{"formula": "zinc-blende SiGe", "sg": "F-43m", "xc": "LAK", "Poisson's ratio ν_H in the Hill approximation": 0.181, "empirically predicted hardness H_V [GPa]": 9.882, "longitudinal sound velocity v_l (polycrystalline) [km/s]": 6.673, "aggregate shear-wave velocity V_S [km/s]": 4.164, "Debye temperature from elastic constants [K]": 486.3}
{"formula": "cubic SrTiO3", "sg": "Pm-3m", "case": "on the lattice of CaTiO3", "xc": "DFT (PBEsol)", "Poisson's ratio ν_H in the Hill approximation": 0.252, "longitudinal sound velocity v_l (polycrystalline) [km/s]": 8.581, "aggregate shear-wave velocity V_S [km/s]": 4.942, "Debye temperature from elastic constants [K]": 726.8, "measured": "SrTiO3 (perovskite, Pm-3m): longitudinal speed of sound = 8.03 km/s (isotropic aggregate value); unstrained SrTiO3 (perovskite, Pm-3m): Debye temperature = 689.6 K (298 K, from elastic constants, from room-temperature elastic constants); unstrained SrTiO3 (perovskite, cubic, Pm-3m): Poisson's ratio = 0.226 (298 K, Hill average of single-crystal constants, ultrasonic pulse), transverse speed of sound = 4.778 km/s (298 K, Hill average of single-crystal constants, ultrasonic pulse)"}
{"formula": "rock-salt InN", "sg": "Fm-3m", "xc": "LAK", "Poisson's ratio ν_H in the Hill approximation": 0.255, "longitudinal sound velocity v_l (polycrystalline) [km/s]": 6.095, "aggregate shear-wave velocity V_S [km/s]": 3.497, "Debye temperature from elastic constants [K]": 491.4, "measured": "InN (P63mc): Debye temperature = 660 K (calorimetric, fit over narrow temperature range, heat capacity Debye fit)"}
{"formula": "Cs2NaInCl6", "sg": "Fm-3m", "xc": "DFT (PBE)", "Poisson's ratio ν_H in the Hill approximation": 0.267, "longitudinal sound velocity v_l (polycrystalline) [km/s]": 3.107, "aggregate shear-wave velocity V_S [km/s]": 1.753, "Debye temperature from elastic constants [K]": 184.8}
{"formula": "Y3InP4", "sg": "Pm-3m", "xc": "DFT (PBEsol)", "Poisson's ratio ν_H in the Hill approximation": 0.262, "longitudinal sound velocity v_l (polycrystalline) [km/s]": 5.617, "aggregate shear-wave velocity V_S [km/s]": 3.191, "Debye temperature from elastic constants [K]": 377.3}
{"formula": "ScF3", "sg": "Pm-3m", "xc": "BLYP", "Poisson's ratio ν_H in the Hill approximation": 0.324, "longitudinal sound velocity v_l (polycrystalline) [km/s]": 7.545, "aggregate shear-wave velocity V_S [km/s]": 3.850, "Debye temperature from elastic constants [K]": 499.5}
{"formula": "NbO (niobium(II) oxide)", "sg": "Pm-3m", "xc": "DFT-LDA", "Poisson's ratio ν_H in the Hill approximation": 0.258, "longitudinal sound velocity v_l (polycrystalline) [km/s]": 8.216, "aggregate shear-wave velocity V_S [km/s]": 4.693, "Debye temperature from elastic constants [K]": 672.2, "measured": "Debye temperature = 657 K (ordered defect NaCl, calorimetric, extrapolated to 0 K)"}
{"formula": "cubic diamond (carbon)", "xc": "optB88-vdW", "Poisson's ratio ν_H in the Hill approximation": 0.071, "empirically predicted hardness H_V [GPa]": 76.16, "longitudinal sound velocity v_l (polycrystalline) [km/s]": 17.91, "aggregate shear-wave velocity V_S [km/s]": 12.16, "Debye temperature from elastic constants [K]": 2192, "measured": "Poisson's ratio = 0.07 (diamond, CVD), microindentation hardness = 8000 kgf/mm² (diamond, 50 g load), longitudinal speed of sound = 18000 m/s, or 18 km/s (diamond, average value), transverse speed of sound = 12.31 km/s (cubic, 298 K, quasi-isotropic), Debye temperature = 1860 K (diamond, 3-layer polytype, calorimetric, fitted where Cm = half of 3R)"}
{"formula": "SrZrO3 (strontium zirconium oxide)", "sg": "Pm-3m", "case": "at 12 GPa", "xc": "DFT (PBE)", "Poisson's ratio ν_H in the Hill approximation": 0.281, "longitudinal sound velocity v_l (polycrystalline) [km/s]": 7.846, "aggregate shear-wave velocity V_S [km/s]": 4.330, "Debye temperature from elastic constants [K]": 602.2, "measured": "SrZrO3 (Pnma) at ambient pressure: Poisson's ratio = 0.25"}
{"formula": "rocksalt caesium fluoride", "xc": "PBE+SOC", "Poisson's ratio ν_H in the Hill approximation": 0.292, "longitudinal sound velocity v_l (polycrystalline) [km/s]": 3.007, "aggregate shear-wave velocity V_S [km/s]": 1.629, "Debye temperature from elastic constants [K]": 177.7, "measured": "Poisson's ratio = 0.318 (Voigt-Reuss-Hill average of Haussühl's measured elastic constants), Debye temperature = 245 K"}
{"formula": "cubic gallium(III) arsenide", "xc": "DFT (PBE)", "Poisson's ratio ν_H in the Hill approximation": 0.227, "empirically predicted hardness H_V [GPa]": 6.119, "longitudinal sound velocity v_l (polycrystalline) [km/s]": 4.764, "aggregate shear-wave velocity V_S [km/s]": 2.832, "Debye temperature from elastic constants [K]": 324.7, "measured": "Poisson's ratio = 0.24, Knoop hardness = 7.5 GPa, longitudinal speed of sound = 5.24 km/s, transverse speed of sound = 3.35 km/s (300 K), Debye temperature = 360 K (zinc blende, calorimetric)"}
{"formula": "alpha-cesium tin tribromide", "xc": "DFT (PBE)", "Poisson's ratio ν_H in the Hill approximation": 0.307, "longitudinal sound velocity v_l (polycrystalline) [km/s]": 2.797, "aggregate shear-wave velocity V_S [km/s]": 1.475, "Debye temperature from elastic constants [K]": 142.1}
{"formula": "laurite (ruthenium disulphide)", "xc": "DFT-LDA", "Poisson's ratio ν_H in the Hill approximation": 0.225, "longitudinal sound velocity v_l (polycrystalline) [km/s]": 7.819, "aggregate shear-wave velocity V_S [km/s]": 4.656, "Debye temperature from elastic constants [K]": 630.5}
{"formula": "GeZrO3", "sg": "Pm-3m", "case": "with the lattice vectors of SnZrO3", "xc": "LAK", "Poisson's ratio ν_H in the Hill approximation": 0.300, "longitudinal sound velocity v_l (polycrystalline) [km/s]": 6.966, "aggregate shear-wave velocity V_S [km/s]": 3.724, "Debye temperature from elastic constants [K]": 505.4}
{"formula": "zincblende gallium(III) nitride", "sg": "F-43m", "xc": "DFT (PBEsol)", "Poisson's ratio ν_H in the Hill approximation": 0.265, "empirically predicted hardness H_V [GPa]": 15.91, "longitudinal sound velocity v_l (polycrystalline) [km/s]": 7.348, "aggregate shear-wave velocity V_S [km/s]": 4.154, "Debye temperature from elastic constants [K]": 611.5, "measured": "Knoop hardness = 1830 kgf/mm², or 17.95 GPa (zincblende); GaN (P63mc): Poisson's ratio = 0.23 (biaxial strain, survey of literature data, x-ray lattice strain), longitudinal speed of sound = 7.8 km/s (from the single-crystal elastic constants), transverse speed of sound = 4.44 km/s (from the single-crystal elastic constants), Debye temperature = 600 K (298 K)"}
{"formula": "MgTiO3", "sg": "Pm-3m", "xc": "DFT (PBEsol)", "Poisson's ratio ν_H in the Hill approximation": 0.296, "longitudinal sound velocity v_l (polycrystalline) [km/s]": 9.322, "aggregate shear-wave velocity V_S [km/s]": 5.022, "Debye temperature from elastic constants [K]": 750.7, "measured": "MgTiO3 (R-3): Debye temperature = 687 K (from elastic constants, from the density and sound velocities measured by Liebermann); MgTiO3 (ilmenite structure, R-3): longitudinal speed of sound = 8.38 km/s (polycrystal), transverse speed of sound = 4.49 km/s (polycrystal)"}
{"formula": "CdS (cadmium(II) sulfide)", "sg": "F-43m", "case": "with the lattice vectors of CdSe", "xc": "DFT-LDA", "Poisson's ratio ν_H in the Hill approximation": 0.280, "longitudinal sound velocity v_l (polycrystalline) [km/s]": 3.803, "aggregate shear-wave velocity V_S [km/s]": 2.102, "Debye temperature from elastic constants [K]": 232.7, "measured": "unstrained CdS (P63mc): longitudinal speed of sound = 4.5 km/s (single crystal, 300 K, piezoelectrically active mode), Debye temperature = 215 K (from elastic constants, low-temperature limit, T = 0); unstrained CdS (hexagonal, P63mc): Poisson's ratio = 0.38 (293 K, polycrystal average from single-crystal data); unstrained CdS (hexagonal, point group 6mm, P63mc): transverse speed of sound = 1800 m/s, or 1.8 km/s (single crystal, shear mode)"}
{"formula": "cuprite (dicopper oxide)", "xc": "DFT (PBE)", "Poisson's ratio ν_H in the Hill approximation": 0.467, "longitudinal sound velocity v_l (polycrystalline) [km/s]": 4.554, "aggregate shear-wave velocity V_S [km/s]": 1.127, "Debye temperature from elastic constants [K]": 161.1, "measured": "Poisson's ratio = 0.454 (single crystal, ultrasonic), longitudinal speed of sound = 4.5 km/s (single crystal), Debye temperature = 185 K (cuprite, low-temperature limit)"}
{"formula": "half-Heusler ScPtSb", "xc": "r2SCAN meta-GGA", "Poisson's ratio ν_H in the Hill approximation": 0.291, "longitudinal sound velocity v_l (polycrystalline) [km/s]": 4.636, "aggregate shear-wave velocity V_S [km/s]": 2.518, "Debye temperature from elastic constants [K]": 301.3}
{"formula": "CaTaO3", "sg": "Pm-3m", "xc": "optB88-vdW", "Poisson's ratio ν_H in the Hill approximation": 0.343, "longitudinal sound velocity v_l (polycrystalline) [km/s]": 6.437, "aggregate shear-wave velocity V_S [km/s]": 3.149, "Debye temperature from elastic constants [K]": 449.0}
{"formula": "Pd3Ge", "sg": "Pm-3m", "xc": "DFT (PBE)", "Poisson's ratio ν_H in the Hill approximation": 0.352, "longitudinal sound velocity v_l (polycrystalline) [km/s]": 4.630, "aggregate shear-wave velocity V_S [km/s]": 2.210, "Debye temperature from elastic constants [K]": 298.8}
{"formula": "Cs2NaScF6", "sg": "Fm-3m", "xc": "DFT-LDA", "Poisson's ratio ν_H in the Hill approximation": 0.281, "longitudinal sound velocity v_l (polycrystalline) [km/s]": 4.311, "aggregate shear-wave velocity V_S [km/s]": 2.378, "Debye temperature from elastic constants [K]": 314.2}
{"formula": "vacancy-ordered double perovskite Rb2SnBr6", "sg": "Fm-3m", "case": "on the lattice of K2SnBr6", "xc": "DFT (PBE)", "Poisson's ratio ν_H in the Hill approximation": 0.294, "longitudinal sound velocity v_l (polycrystalline) [km/s]": 2.311, "aggregate shear-wave velocity V_S [km/s]": 1.248, "Debye temperature from elastic constants [K]": 125.9}
{"formula": "clausthalite (lead(II) selenide)", "xc": "DFT (PBEsol)", "Poisson's ratio ν_H in the Hill approximation": 0.263, "longitudinal sound velocity v_l (polycrystalline) [km/s]": 3.357, "aggregate shear-wave velocity V_S [km/s]": 1.905, "Debye temperature from elastic constants [K]": 206.9, "measured": "Poisson's ratio = 0.29 (300 K, ultrasonic pulse-echo), longitudinal speed of sound = 3220 m/s (NaCl type), transverse speed of sound = 1750 m/s (300 K, ultrasonic pulse-echo), Debye temperature = 141 K (rock-salt)"}